{"formula": "C16H15", "sg": "P-1", "case": "external pressure of 1 GPa", "xc": "r2SCAN+D3(BJ)", "calculated band gap [eV]": 1.24}
{"formula": "C5H5ClIN", "sg": "P21/m", "case": "uniaxial strain ∥ [001]: -0.75%", "measured": "unstrained C5H5ClIN (P21/m): volume = 14.63 Å³/atom (295 K, diffraction)", "xc": "r2SCAN+D4", "volume [Å³ per atom]": 14.1}
{"formula": "CsNa2TaTeSe3", "sg": "Cm", "xc": "WC", "mean electron effective mass [electron masses]": 0.91}
{"formula": "TiNi6Ge6", "sg": "P6/mmm", "xc": "PBEsol", "lowest optical phonon at the zone centre (negative if imaginary) [cm⁻¹]": -44.57}
{"formula": "BiCsNa2Se4", "sg": "I-42m", "xc": "HSE06", "mean electron effective mass [electron masses]": 0.79}
{"formula": "In2RuZr6", "sg": "P-62m", "xc": "SevenNet-l3i5 (machine-learned potential)", "lowest optical phonon at the zone centre (negative if imaginary) [cm⁻¹]": 47.32}
{"formula": "CoPt3", "sg": "Cmmm", "xc": "PET-OMat-S (machine-learned potential)", "lowest optical phonon at the zone centre (negative if imaginary) [cm⁻¹]": 56.19}
{"formula": "Pd10CdGaAs2", "sg": "Pmmm", "case": "+1% biaxial strain in the (100) plane", "xc": "PET-OMAD-S (machine-learned potential)", "volume [Å³ per atom]": 15.6}
{"formula": "mercury(I) azide", "sg": "P21/c", "xc": "B1WC", "calculated band gap [eV]": 3.50}
{"formula": "Y4SnGeSe2", "sg": "P2/m", "xc": "r2SCAN", "remark": "doubtful: two programs disagree under PBEsol", "extinction coefficient at 589 nm": 1.728}
{"formula": "BiS3Sc", "sg": "R3c", "case": "-1% isotropic strain within the (0001) plane", "xc": "B3LYP", "calculated band gap [eV]": 2.77}
{"formula": "Nb5Fe", "sg": "C2/m", "xc": "PBEsol", "density of states within about 0.2 eV of the Fermi level [states/eV per atom]": 0.734, "spin polarisation near the Fermi level [%]": 2.10, "largest spin moment on one atom [μB]": 0.449}